DFT results

- KBe2H2F3 (space group P31m): r2SCAN+rVV10 volume 12 Å³ per atom
- Cs$_2$NaLaBr$_6$ (space group I4/m, #87): r2SCAN+rVV10 volume 37 Å³ per atom
- ZnSiB$_2$O$_6$ (space group P2, #3): r2SCAN volume 10 Å³ per atom
- Li4GeSi (space group Amm2): r2SCAN volume 15 Å³ per atom
- MgTl$_3$ (space group Imm2, #44): r2SCAN volume 27 Å³ per atom
- NaLiRe$_2$N$_4$ (space group P$\bar{3}$m1, #164): r2SCAN volume 10 Å³ per atom
- Li2BaSrSb2 (space group P63/mmc): r2SCAN+rVV10 volume 30 Å³ per atom
- Mg2Rh (space group I4/mmm): r2SCAN volume 17 Å³ per atom
- Cs3VS4 (space group Pnma): r2SCAN+rVV10 volume 34 Å³ per atom [experimental value: volume 33.38 Å³/atom (153 K, diffraction)]
- LiMgAg$_2$ (space group Fm$\bar{3}$m, #225): r2SCAN volume 17 Å³ per atom
- NaCl3 (space group Pnma): r2SCAN+rVV10 volume 26 Å³ per atom
- ZnCN$_2$ (space group I$\bar{4}$m2, #119): rev-vdW-DF2 volume 13 Å³ per atom [experimental value: ZnCN2 (I-42d): volume 13.16 Å³/atom (293 K, diffraction)]
- BiScO$_2$S (space group P3m1, #156): r2SCAN volume 16 Å³ per atom
- PtGeS (space group R3m, #160): r2SCAN volume 19 Å³ per atom
- RbTi2(PO4)3 (space group R-3c): r2SCAN volume 13 Å³ per atom [experimental value: volume 12.97 Å³/atom (295 K, diffraction)]
- Pd$_4$AuTl$_3$Se$_2$ (space group I4/mmm, #139): r2SCAN+rVV10 volume 21 Å³ per atom
- ThBeSi (space group P63/mmc): r2SCAN+rVV10 volume 19 Å³ per atom
- Bi$_2$InAlSe$_6$ (space group P3m1, #156): optB86b-vdW volume 27 Å³ per atom
- MgNb$_2$MoH$_4$ (space group P4/mmm, #123): r2SCAN volume 10 Å³ per atom
- layered LiVO$_2$: r2SCAN+U volume 9 Å³ per atom
- CuTe (space group P-3m1): r2SCAN+rVV10 volume 23 Å³ per atom [experimental value: CuTe (Pmmn): volume 22.45 Å³/atom (diffraction)]
- Sc2Re2C3 (space group C2/m): r2SCAN+rVV10 volume 13 Å³ per atom
- WAlB MAB phase: r2SCAN volume 12 Å³ per atom
- MoAl5 (space group R32): r2SCAN volume 15 Å³ per atom [experimental value: MoAl5 (R-3c): volume 15.47 Å³/atom (diffraction)]